Calculated properties

When vulcanite CuTe [Pmmn, #59] is calculated with r2SCAN+rVV10, the total magnetic moment per atom is 0.00 Bohr magnetons per atom. As measured, RbBO2 (R-3c) has a volume of 16.12 Å³/atom (293 K, diffraction). When RbBO2 [R-3c, #167] is calculated with r2SCAN, the average volume per atom is 16.1 Å³/atom. We ran r2SCAN+U on CsCoPdF5 [Imma] and found that its largest local moment is 2.64 μ_B, its saturation magnetization is 0.00 T and its energy by which FM order is favored over the best competing order is -3 meV per magnetic atom. We ran r2SCAN on Mn4RhBi4 [P6_3/mmc, #194] and found that its total magnetic moment per atom is 1.80 Bohr magnetons per atom. In the lab, CsCoO2 (Cmce) shows a Néel temperature of 423.7 K (by muon-spin relaxation). We ran r2SCAN linear response, Monte Carlo on CsCoO2 [Pna21] (transition: Néel) and found that its Néel point calculated by the linear-response method is 616 K. In experiments on As2S3 (phase not stated), the smallest direct gap is 2.8 eV (single crystal, absorption). We ran HSE06 on As2S3 [P31m, #157] and found that its theoretical direct band gap is 2.06 eV. When LiSrP [P6_3/mmc, #194] is calculated with HSE06, the theoretical direct band gap is 2.18 eV. Measurements on K2PdCl4 (P4/mmm) find a density of 2.67 g/cm³ (298 K). When K2PdCl4 [P4/mmm, #123] is calculated with PBE, the calculated density is 2.50 g cm⁻³, the energy relative to competing phases is -54 meV per atom and the cohesive energy is 3.02 eV/atom. When HgCr2F6 [Fd-3m] is calculated with r2SCAN+U, the average volume per atom is 15.0 Å³/atom. Experimentally, BiAlO3 (R3c) has a density of 8.201 g/cm³ (perovskite, from unit-cell volume). When rhombohedral BiAlO3 [R3c] is calculated with optB86b-vdW, the calculated density is 8.46 g cm⁻³ and the energy relative to competing phases is 17 meV per atom. We ran r2SCAN on YTa2N2 [R-3m] and found that its K_0 is 247 GPa. We ran r2SCAN on Sc4Be3Ge4 [Pmm2] and found that its average volume per atom is 16.5 Å³/atom. When CoTiF6 [R-3, #148] is calculated with r2SCAN+U, the theoretical direct band gap is 3.06 eV. We ran r2SCAN+U on BeFeF5 [C2/c, #15] and found that its average volume per atom is 12.8 Å³/atom. As measured, B2O3 (Cmc21) has a density of 3.11 g/cm³ (B2O3-II). As measured, B2O3 (phase not stated) has a cohesive energy of 6.467 eV per atom (heats of formation). We ran r2SCAN on beta-B2O3 and found that its calculated density is 3.10 g cm⁻³, its energy relative to competing phases is 11 meV per atom and its cohesive energy is 6.71 eV/atom. We ran a test of r2SCAN's magnetic order (no splitting calculated) on Sr2FeInO5 [Ima2, #46] and found that its average altermagnetic spin splitting (HSE06) is 0.000 eV. We ran PBE on Sc4AlSn [P-6m2] and found that its largest local moment is 0.25 μ_B, its saturation magnetization is 0.12 T, its unsigned degree of spin polarisation at E_F is 17 % and its energy by which FM order is favored over the best competing order is 2.3 meV per magnetic atom. We ran r2SCAN on SrTi(BO3)2 [P-31c, #163] and found that its K_0 is 120 GPa. When Ca2Pt2Zn [Cmmm, #65] is calculated with r2SCAN, the average volume per atom is 22.4 Å³/atom. We ran r2SCAN linear response, mean field on La2CuRhO6 [R-3] (transition: Curie) and found that its mean-field Curie temperature from linear-response theory is 437 K. When LiOH·2H2O [Fdd2, #43] is calculated with HSE06, the theoretical bandgap is 6.63 eV. When ScRuRhSb [F-43m, #216] is calculated with r2SCAN, the K_0 is 180 GPa. We ran r2SCAN on ordered K0.5Na0.5Ru2As2 [P4/mmm, #123] and found that its calculated density is 6.47 g cm⁻³, its energy relative to competing phases is -7 meV per atom, its cohesive energy is 4.33 eV/atom and its electronic DOS g(E_F) is 0.28 per eV per atom. When MgS2 [Pnnm, #58] is calculated with r2SCAN, the total magnetic moment per atom is 0.00 Bohr magnetons per atom.